Calculated properties

| formula | symmetry | system | functional | remark | net magnetization [Bohr magnetons per atom] | measured |
|---|---|---|---|---|---|---|
| RhCo2Pt2Al5 | P4/mmm | - | DFT (PBEsol) | - | 0.07 | - |
| SrCuCrS$_3$ | P2$_1$/m | +−+− spin arrangement | vdW-DF2 | - | 0.00 | - |
| Pu$_2$O$_2$S | P$\bar{3}$m1 | uniaxial strain ε = +0.8% along [0001] | HSE06 hybrid DFT | - | 2.00 | - |
| IrNi3Co6Al2 | P3m1 | on the lattice of IrNi3Ag6Al2 | DFT (PBEsol) | - | 1.02 | - |
| cubic BaFeO3 | Pm-3m | +2.4% uniaxial strain along [111] | SCAN | - | 0.80 | unstrained BaFeO3 (cubic perovskite, Pm-3m): saturation moment per atom = 0.7 μB (powder, in a saturating field, magnetisation) |
| MoCo$_2$Pt | P4/mmm | - | DFT (PBEsol) | - | 0.05 | - |
| BaMn2F6 | P-31m | on the lattice of PbMn2F6 | HLE17 | - | 1.11 | - |
| RhCo$_3$Ni$_2$Ga$_6$ | I4/mmm | biaxially strained by +3% in the (110) plane | r2SCAN meta-GGA | - | 0.28 | - |
| MgMnF6 | Fm-3m | spins up-down-up-down | HSE06 hybrid DFT | - | 0.00 | - |
| ordered Sr$_{0.5}$Ca$_{0.5}$Ni$_2$F$_6$ | C2/m | biaxially strained by +1% in the (001) plane | HSE06 hybrid DFT | - | 0.44 | - |
| Fe3Pt4Cu | P4/mmm | - | MVS | - | 1.36 | - |
| FeBr4 | I-42m | - | DFT-LDA | - | 0.80 | - |
| Hf2ZrVN4 | Pmmm | at 12 GPa | HISS | - | 0.26 | - |
| Mn$_3$WO$_6$ | R$\bar{3}$ | -1.5% uniaxial deformation along [11$\bar{2}$0], cell otherwise fixed | HSE06 hybrid DFT | not the ground state | 1.50 | - |
| Fe$_3$PtNi$_2$ | P3m1 | - | DFT (PBEsol) | - | 1.56 | - |
| Cr$_4$SiC$_2$P | P$\bar{6}$m2 | lattice parameters set to Nb$_4$SiC$_2$P values | v2-sregTM | - | 1.24 | - |
| HfFeIr$_2$Co$_2$Ga$_2$ | P$\bar{4}$m2 | - | DFT (PBEsol) | - | 0.49 | - |
| Co$_5$Ga$_3$ | Cmmm | - | r2SCAN meta-GGA | - | 0.76 | - |
| HoCo3B2 | P6/mmm | - | PBEsol+SOC | - | 0.64 | saturation moment per atom = 1.627 μB (magnetization at 4.2 K up to 7 T) |
| TiW2CrN4 | P-6m2 | - | v2-sregTM | doubtful | 0.23 | - |
| KWOsO$_6$ | P312 | - | DFT-LDA | - | 0.28 | - |
| Co$_5$Ir | P4/mmm | biaxially strained by -1% in the (001) plane | DFT (PBEsol) | - | 1.28 | - |
| Ba$_2$MnZn$_2$As$_2$O$_2$ | I4/mmm | spins antiparallel between neighbouring (110) planes | N12 | - | 0.00 | - |
| TiRhCoCu | F$\bar{4}$3m | - | r2SCAN meta-GGA | - | 0.15 | - |